{"formula": "AgAu2Ge", "sg": "#38", "case": "fixed Au2AgSn cell", "xc": "r²SCAN", "theoretical band-gap energy [eV]": 0.00}
{"formula": "SnTiSr2O6", "sg": "#25", "case": "fixed Ba2TiSnO6 cell", "xc": "GGA-PBEsol", "theoretical band-gap energy [eV]": 1.75}
{"formula": "PtS", "sg": "P42/mmc", "case": "-2% biaxial strain in the (001) plane", "xc": "GW (G₀W₀@PBE)", "theoretical band-gap energy [eV]": 0.95, "experiment": "unstrained PtS (P42/mmc): band gap = 1.4 eV (powder, diffuse reflectance)"}
{"formula": "PbSn3S4", "sg": "R-3m", "case": "at 1.5 GPa", "xc": "PW91", "theoretical band-gap energy [eV]": 0.00}
{"formula": "CdZnSe2", "sg": "R3m", "xc": "HSE06@PBE", "theoretical band-gap energy [eV]": 1.42, "experiment": "CdZnSe2 (alloy, F-43m): band gap = 2.1 eV (experimental value quoted from Adachi's 2009 compilation)"}
{"formula": "Mo3WS3Se5", "sg": "#156", "case": "biaxial ε_∥ = +3%, (0001) plane", "xc": "HSE06@PBE", "theoretical band-gap energy [eV]": 0.80}
{"formula": "WTaCSi", "sg": "R3m", "xc": "r²SCAN+rVV10", "theoretical band-gap energy [eV]": 0.00}
{"formula": "AlInN2", "sg": "P3m1", "xc": "HSE", "theoretical band-gap energy [eV]": 2.20, "experiment": "Al0.5In0.5N (alloy, wurtzite, P63mc): optical gap = 2.56 eV (film, sputtered on sapphire, degenerate n-type 10^20-10^21 cm-3, Burstein-Moss shifted)"}
{"formula": "Al5BN6", "sg": "#156", "xc": "rSCAN", "theoretical band-gap energy [eV]": 4.47}
{"formula": "thallium arsenic selenide", "sg": "#160", "xc": "HSE06@PBE", "theoretical band-gap energy [eV]": 1.43, "experiment": "band gap = 1.3 eV"}
{"formula": "ZnCdS2", "sg": "#156", "xc": "HSE06@PBE", "theoretical band-gap energy [eV]": 2.31}
{"formula": "magnesium germanium nitride", "sg": "#156", "xc": "B3LYP", "theoretical band-gap energy [eV]": 1.76, "experiment": "MgGeN2 (Pna21): band gap = 4.28 eV (film, optical transmittance)"}
{"formula": "ZnCdSeTe", "sg": "#160", "case": "uniaxial strain ε = +1.5% along [1-100]", "xc": "LDA", "theoretical band-gap energy [eV]": 0.56}
{"formula": "Al3GaIn2N6", "sg": "#8", "xc": "GGA-PBEsol", "theoretical band-gap energy [eV]": 1.63}
{"formula": "Sn4SSe3", "sg": "P-1", "xc": "r²SCAN+rVV10", "theoretical band-gap energy [eV]": 0.00, "experiment": "Sn4SSe3 (alloy, Pnma): band gap = 0.99 eV (77 K)"}
{"formula": "SnO", "sg": "Pmn21", "xc": "HSE", "theoretical band-gap energy [eV]": 2.19, "experiment": "SnO (P4/nmm): band gap = 0.7 eV (indirect, approximate)"}
{"formula": "double perovskite MoZnBa2O6", "xc": "GGA-PBEsol", "theoretical band-gap energy [eV]": 2.25}
{"formula": "Ge3Si", "sg": "P3m1", "case": "+3.6% uniaxial strain along [11-20]", "xc": "LDA", "remark": "doubtful: so small a gap may close between the k-points", "theoretical band-gap energy [eV]": 0.02}
{"formula": "high quartz (silica)", "case": "uniaxial strain ε = -0.5% along [0001]", "xc": "PBE0@PBE", "theoretical band-gap energy [eV]": 8.15, "experiment": "unstrained SiO2 (quartz, P3121): band gap = 9.0 eV (approximate)"}
{"formula": "InKS2", "sg": "#166", "case": "biaxial ε_∥ = +1.5%, (0001) plane", "xc": "GW (G₀W₀@PBEsol)", "theoretical band-gap energy [eV]": 2.88}
{"formula": "ferroelectric orthorhombic zirconium dioxide", "xc": "r²SCANh", "theoretical band-gap energy [eV]": 5.22, "experiment": "ZrO2 (phase not stated): band gap = 5.8 eV (gate oxide)"}
{"formula": "Mo4W", "sg": "#69", "xc": "rev-vdW-DF2", "theoretical band-gap energy [eV]": 0.00}
{"formula": "hexagonal delafossite copper scandium oxide", "xc": "HSE03", "theoretical band-gap energy [eV]": 3.52, "experiment": "CuScO2 (phase not stated): optical gap = 3.3 eV"}
{"formula": "Ga4SeS3", "sg": "#6", "xc": "GW (G₀W₀@PBE)", "theoretical band-gap energy [eV]": 2.62}